First-principles data

[GAM] BaCu2Se2 [P-3m1, No. 164] (remark: without LO-TO splitting): highest optical phonon frequency at Γ = 156 cm^-1
[r²SCAN] AuSiAs [R3m, No. 160], -1.5% [11-20] uniaxial strain: total (electronic + ionic) dielectric constant = 12.0
[r2SCAN+D4] CdAl4O7 [C2/c, No. 15]: highest Gamma-point phonon wavenumber of the calculated cell = 933.3 cm^-1
[PBEsol+D3(BJ)] γ-Ge3N4 [Fd-3m, No. 227], +3% [111] uniaxial strain: calculated lowest direct band-gap energy E_dir = 1.868 eV
[PET-OMat-S (machine-learned potential)] Zn3Ga3SbAs2S3 [Cm]: mean atomic volume = 23.2 Å³ per atom
[GGA-PBEsol] Zn2As3Br [C2/c, No. 15] (remark: without LO-TO splitting): highest optical phonon frequency at Γ = 269 cm^-1
[r²SCAN] BaCaBeSb2 [Cmc2_1, No. 36], at a pressure of 1.5 GPa: mean atomic volume = 29.1 Å³ per atom
[HSE] MgPb3S4 [P3m1, No. 156]: calculated energy band gap = 1.76 eV
[SCAN] MgIr3 [Imm2], at 3 GPa: calculated energy band gap = 0.00 eV
[HSE] MoSi2-type Au2Al [I4/mmm, No. 139], -1% equibiaxial strain in (001) (remark: without LO-TO splitting): highest optical phonon frequency at Γ = 203 cm^-1
[DFT-LDA] Zr3Cu2AuGa3Sn3 [P-1] (remark: doubtful: it includes the strain energy of another functional's geometry): E_f = -0.42 eV atom⁻¹
[GGA-PBEsol] Na3LiO2 [P-4m2, No. 115]: lowest zone-centre optic mode frequency (negative when imaginary) = -61.83 cm^-1, mean electronic dielectric constant ε∞ = 3.141, static refractive index n(0) averaged over directions = 1.772, signed birefringence (nε − nω) = 0.001
[r²SCAN] Ga4N2PSb [Cm]: N(E) within ~0.2 eV of EF = 0.239 states/eV per atom
[RPA@r2SCAN] ZrTaV2Ge2 [P4mm, No. 99]: E_f = -0.59 eV atom⁻¹
[LAK] Cs2MgI4 [I4/mmm, No. 139]: effective mass of electrons = 0.46 m0
[HSE] rhombohedral LaFeO3 [R-3c] (remark: doubtful: it includes the strain energy of another functional's geometry): E_f = -2.68 eV atom⁻¹ [measured: LaFeO3 (Pnma): formation enthalpy -1351 kJ/mol, or -2.801 eV/atom (compiled experimental thermochemistry)]